DFT results

* W2SSeTe2 (P3m1, trigonal), 0.5 GPa: GLLB-SC hole mass (harmonic mean over directions) 0.956 m_e
* NiZnC$_2$O$_6$ (R$\bar{3}$): PET-OMat-S (machine-learned potential) shear modulus (Hill average) 60.40 GPa, Young's modulus (Hill average) 155.4 GPa, elastic constant C11 259.0 GPa, elastic constant C12 91.95 GPa, elastic constant C13 68.74 GPa, elastic constant C33 155.1 GPa
* WMoSe2Te2 (P3m1), +1.5% biaxial strain in the (0001) plane: r²SCAN+rVV10 calculated smallest direct gap 0.410 eV
* calcite-type GaBO$_3$ (R$\bar{3}$c): SevenNet-l3i5 (machine-learned potential) volume 9 Å³/atom; vs experiment: volume = 8.53 Å³/atom (100 K, diffraction)
* 4H-Au: LDA (remark: without LO-TO splitting) top optical phonon 175 cm-1
* BiInCu$_3$Pd (P$\bar{6}$m2): LDA (remark: doubtful: it includes the strain energy of another functional's geometry) energy of formation 0.1 eV/atom
* Ni$_2$CoWSi$_8$ (P2/m): PBE volume 14 Å³/atom
* CdZnSi2O6 (R3): PBEsol volume 10 Å³/atom